We ran evGW0@r2SCAN on trigonal Ba3SrTa2O9 (P-3m1, No. 164) and found that its calculated maximum gap around the Fermi energy is 5.451 eV and its calculated energy of the lowest unoccupied state relative to the highest occupied state is 5.451 eV.
When monoclinic InGa3As2Sb2 (C2, No. 5) is calculated with GW (G₀W₀@r2SCAN), the calculated maximum gap around the Fermi energy is 0.750 eV and the calculated energy of the lowest unoccupied state relative to the highest occupied state is 0.750 eV.
When triclinic Zn8SSe7 (P1, No. 1) is calculated with DD-r2SCANH, the calculated maximum gap around the Fermi energy is 2.883 eV and the calculated energy of the lowest unoccupied state relative to the highest occupied state is 2.883 eV.
When substitutional sulfur on the phosphorus site (S_P) (site 1 of 2) in monoclinic Mg2Si2P3As (C2, No. 5) (S doping level: 16.7%) is calculated with HSE06 hybrid DFT, the calculated maximum gap around the Fermi energy is 1.425 eV and the calculated energy of the lowest unoccupied state relative to the highest occupied state is 0.000 eV.
We ran HSE06 hybrid DFT on tetragonal BaCu2O4 (I4_1/a, No. 88) and found that its calculated maximum gap around the Fermi energy is 2.163 eV and its calculated energy of the lowest unoccupied state relative to the highest occupied state is 2.163 eV.
When monoclinic Zn6SeTe5 (Pm, No. 6) is calculated with r2SCAN0, the calculated maximum gap around the Fermi energy is 2.857 eV and the calculated energy of the lowest unoccupied state relative to the highest occupied state is 2.857 eV.
When substitutional selenium on the vanadium site (Se_V) (4-fold site) in beta-vanadium(V) oxide (substitution level 1/8) is calculated with GW (G₀W₀@r2SCAN) (remark: doubtful), the calculated maximum gap around the Fermi energy is 1.267 eV. In the lab, undoped V2O5 (Pmmn) shows a band gap of 2.34 eV.
We ran RS-DDH on Cr substituting for Ag in AgBC4N4 (P-43m) (1 in 4) and found that its calculated maximum gap around the Fermi energy is 4.953 eV, its calculated energy of the lowest unoccupied state relative to the highest occupied state is 4.953 eV, its net spin magnetic moment per cell is 5 Bohr magnetons and its largest atomic spin magnetic moment is 3.534 Bohr magnetons.
When monoclinic K3Na3Pt3SbTe5 (Cm, No. 8) (near pair) is calculated with r2SCAN+rVV10, the calculated maximum gap around the Fermi energy is 0.579 eV and the calculated energy of the lowest unoccupied state relative to the highest occupied state is 0.579 eV.
We ran r2SCAN+D3(BJ) on substitutional chlorine on the sulfur site (Cl_S) (site 3 of 3) in monoclinic Ca6S5 (C2/m, No. 12) (substitution level 1/15) and found that its calculated maximum gap around the Fermi energy is 2.214 eV and its calculated energy of the lowest unoccupied state relative to the highest occupied state is 0.000 eV.
We ran rev-vdW-DF2 on substitutional palladium on the arsenic site (Pd_As) in tetragonal CdAs2 (cadmium diarsenide) (I4_122, No. 98) (Pd doping level: 6.25%) and found that its calculated maximum gap around the Fermi energy is 0.334 eV and its calculated energy of the lowest unoccupied state relative to the highest occupied state is 0.000 eV. In the lab, undoped CdAs2 (I4122) shows a band gap of 1.0 eV (approximate value, crystalline).
When tetragonal In2Al2PAs3 (P-4m2, No. 115) is calculated with r2SCANh, the calculated maximum gap around the Fermi energy is 1.845 eV and the calculated energy of the lowest unoccupied state relative to the highest occupied state is 1.845 eV.
We ran MS1 on substitutional arsenic on the sulfur site (As_S) (site 2 of 3) in a sheet of WMoS3Se (As doping level: 16.7%) and found that its calculated maximum gap around the Fermi energy is 1.457 eV and its calculated energy of the lowest unoccupied state relative to the highest occupied state is 0.000 eV.
We ran RS-DDH on Zn substituting for Cd in Cd2SnSe4 (I-42m) (1 in 10) and found that its calculated maximum gap around the Fermi energy is 2.091 eV and its calculated energy of the lowest unoccupied state relative to the highest occupied state is 2.091 eV.
When triclinic FeGe3 (P-1, No. 2) is calculated with B3LYP, the calculated maximum gap around the Fermi energy is 0.490 eV and the calculated energy of the lowest unoccupied state relative to the highest occupied state is 0.490 eV.
When the neutral thorium vacancy (V_Th) in monoclinic Rb2ThPbS4 (P2/m, No. 10) (32-atom supercell) is calculated with DD-r2SCANH (remark: doubtful), the calculated maximum gap around the Fermi energy is 1.998 eV.
When Sn2Pt2S7Te (Cm) is calculated with B3LYP, the calculated maximum gap around the Fermi energy is 1.618 eV and the calculated energy of the lowest unoccupied state relative to the highest occupied state is 1.618 eV.
When substitutional cobalt on the mercury site (Co_Hg) in zinc-blende mercuric selenide (F-43m, No. 216) (Co doping level: 12.5%) is calculated with HISS, the calculated maximum gap around the Fermi energy is 0.487 eV, the calculated energy of the lowest unoccupied state relative to the highest occupied state is 0.487 eV, the net spin magnetic moment per cell is 3 Bohr magnetons and the largest atomic spin magnetic moment is 2.683 Bohr magnetons. Measurements on undoped HgSe (F-43m) find a band gap of 0.0 eV (zero-gap material).
We ran optB88-vdW on Lu substituting for Ta in wolframite-type GaTaO4 (P2/c) (1 in 8) and found that its calculated maximum gap around the Fermi energy is 3.180 eV and its calculated energy of the lowest unoccupied state relative to the highest occupied state is 0.101 eV. When undoped GaTaO4 (P2/c) is measured, the band gap is 4.61 eV (powder, diffuse reflectance).
We ran LAK on Sb substituting for Zn (site 2 of 2) in HZn2PO5 (P-1) (12.5% Sb) and found that its calculated maximum gap around the Fermi energy is 1.861 eV and its calculated energy of the lowest unoccupied state relative to the highest occupied state is 1.630 eV.
When trigonal PbSi2C3 (P3m1, No. 156) is calculated with HSE06 hybrid DFT, the calculated maximum gap around the Fermi energy is 0.746 eV and the calculated energy of the lowest unoccupied state relative to the highest occupied state is 0.746 eV.
We ran DFT (PBEsol) on substitutional lead on the silicon site (Pb_Si) in monoclinic Ag2ZnSiO4 (Pc, No. 7) (substitution level 1/4) and found that its calculated maximum gap around the Fermi energy is 0.746 eV and its calculated energy of the lowest unoccupied state relative to the highest occupied state is 0.120 eV.
When monoclinic Sc2I3 (C2/m, No. 12) is calculated with HSE06+D3(BJ), the calculated maximum gap around the Fermi energy is 0.882 eV and the calculated energy of the lowest unoccupied state relative to the highest occupied state is 0.882 eV.
We ran DD-r2SCANH on KNdW2O8 (C2/m) (remark: doubtful) and found that its calculated maximum gap around the Fermi energy is 5.811 eV and its calculated energy of the lowest unoccupied state relative to the highest occupied state is 5.811 eV.